Calculated properties

Ca2 Cu2 O5 (Pna21, No. 33)
functional: r²SCAN+U+rVV10
density: 4.22 g/cc
formation energy ΔEcp relative to the most competing phases: 25 meV per atom

Pt2 Si3 (P63/mmc, No. 194)
functional: DFT (PBEsol)
density: 9.97 g/cc
formation energy ΔEcp relative to the most competing phases: 6 meV per atom
density of states at the Fermi level: 0.27 per eV per atom

Co1 Cu1 Ge2 Mn1 (Pmma, No. 51)
functional: r2SCAN meta-GGA
density: 7.94 g/cc
formation energy ΔEcp relative to the most competing phases: 60 meV per atom
cohesive energy Ec: 4.01 eV per atom
density of states at the Fermi level: 0.39 per eV per atom

B6 Ca7 O18 Zr1 (R-3, No. 148)
functional: r2SCAN meta-GGA
density: 3.05 g/cc
formation energy ΔEcp relative to the most competing phases: 18 meV per atom
cohesive energy Ec: 6.53 eV per atom

TiHg (P4/mmm)
functional: r2SCAN meta-GGA
density: 11.09 g/cc
formation energy ΔEcp relative to the most competing phases: -29 meV per atom
cohesive energy Ec: 2.70 eV per atom
density of states at the Fermi level: 0.67 per eV per atom

Ge6 N8 Sr1 (Imm2, No. 44)
functional: r2SCAN meta-GGA
density: 5.17 g/cc
formation energy ΔEcp relative to the most competing phases: -15 meV per atom
cohesive energy Ec: 4.55 eV per atom

orthorhombic PdSi
functional: r2SCAN meta-GGA
density: 7.56 g/cc
formation energy ΔEcp relative to the most competing phases: 2 meV per atom
cohesive energy Ec: 4.89 eV per atom
density of states at the Fermi level: 0.25 per eV per atom
measured: density 7.693 g/cm³ (MnP type, X-ray density)

Al1 Co4 Ge3 (R3, No. 146)
functional: r2SCAN meta-GGA
density: 8.22 g/cc
formation energy ΔEcp relative to the most competing phases: 54 meV per atom
cohesive energy Ec: 4.43 eV per atom
density of states at the Fermi level: 0.20 per eV per atom

CaF2-type FeSi2
functional: r2SCAN meta-GGA
density: 4.80 g/cc
formation energy ΔEcp relative to the most competing phases: 205 meV per atom
cohesive energy Ec: 4.75 eV per atom
density of states at the Fermi level: 0.76 per eV per atom
measured: FeSi2 (Cmce): density 4.93 g/cm³ (298 K, pycnometric)

LiV(PO4)(OH) (P-1)
functional: r²SCAN+U+rVV10
density: 3.26 g/cc
formation energy ΔEcp relative to the most competing phases: -17 meV per atom

Cs2 Ge1 Li2 O4 (P-1, No. 2)
functional: r2SCAN meta-GGA
density: 4.59 g/cc
formation energy ΔEcp relative to the most competing phases: -23 meV per atom
cohesive energy Ec: 4.17 eV per atom

Cu2MgSnTe4 (I-4)
functional: r²SCAN+rVV10
density: 5.50 g/cc
formation energy ΔEcp relative to the most competing phases: 30 meV per atom
cohesive energy Ec: 3.30 eV per atom

Ca2 Nb1 Nd1 O6 (Pc, No. 7)
functional: r2SCAN meta-GGA
density: 5.12 g/cc
formation energy ΔEcp relative to the most competing phases: -4 meV per atom

rock salt BN
functional: r2SCAN meta-GGA
density: 3.87 g/cc
formation energy ΔEcp relative to the most competing phases: 1936 meV per atom
cohesive energy Ec: 4.93 eV per atom
measured: BN (cubic (borazon), F-43m): density 3.45 g/cm³ (single crystal); BN (phase not stated): cohesive energy 314.6 kcal/mol, or 6.821 eV per atom

Be1 Cd1 N4 Si2 (I-4, No. 82)
functional: r2SCAN meta-GGA
density: 4.80 g/cc
formation energy ΔEcp relative to the most competing phases: 180 meV per atom
cohesive energy Ec: 5.06 eV per atom

As5 Ca2 Cu6 (I4/mmm, No. 139)
functional: r2SCAN meta-GGA
density: 6.25 g/cc
formation energy ΔEcp relative to the most competing phases: 23 meV per atom
cohesive energy Ec: 3.65 eV per atom
density of states at the Fermi level: 0.22 per eV per atom

As7 Ge4 In1 Rb2 (Cm, No. 8)
functional: r²SCAN+rVV10
density: 4.73 g/cc
formation energy ΔEcp relative to the most competing phases: 38 meV per atom
cohesive energy Ec: 3.26 eV per atom

Al1 Fe8 (I4/mmm, No. 139)
functional: r2SCAN meta-GGA
density: 7.32 g/cc
formation energy ΔEcp relative to the most competing phases: 28 meV per atom
cohesive energy Ec: 4.61 eV per atom
density of states at the Fermi level: 0.62 per eV per atom

Ge5 La8 Se1 (I-4, No. 82)
functional: r2SCAN meta-GGA
density: 6.33 g/cc
formation energy ΔEcp relative to the most competing phases: 27 meV per atom
cohesive energy Ec: 4.93 eV per atom
density of states at the Fermi level: 1.03 per eV per atom

Cu1 Ge4 Zr2 (Cmcm, No. 63)
functional: r2SCAN meta-GGA
density: 7.39 g/cc
formation energy ΔEcp relative to the most competing phases: -7 meV per atom
cohesive energy Ec: 4.96 eV per atom
density of states at the Fermi level: 0.27 per eV per atom

Ba2 Se4 Si1 (P21/m, No. 11)
functional: r²SCAN+rVV10
density: 4.89 g/cc
formation energy ΔEcp relative to the most competing phases: -83 meV per atom
cohesive energy Ec: 4.59 eV per atom
measured: density 4.9 g/cm³ (monoclinic, calculated from X-ray cell)

TaMoN (P4/nmm)
functional: DFT (PBEsol)
density: 13.27 g/cc
formation energy ΔEcp relative to the most competing phases: 1 meV per atom
density of states at the Fermi level: 0.24 per eV per atom

Cu2 Sm1 Sn2 (P4/nmm, No. 129)
functional: r2SCAN meta-GGA
density: 8.32 g/cc
formation energy ΔEcp relative to the most competing phases: 4 meV per atom
density of states at the Fermi level: 0.31 per eV per atom

wurtzite BP
functional: r²SCAN+rVV10
density: 2.98 g/cc
formation energy ΔEcp relative to the most competing phases: 14 meV per atom
cohesive energy Ec: 5.41 eV per atom
measured: BP (F-43m): cohesive energy 5.14 eV per atom (with the zero-point energy taken out); BP (zincblende, F-43m): density 2.94 g/cm³